DFT results

formula, measured, theory, volume [Å³/atom]
AuCd-type IrMo, volume 14.64 Å³/atom (diffraction), PBEsol, 15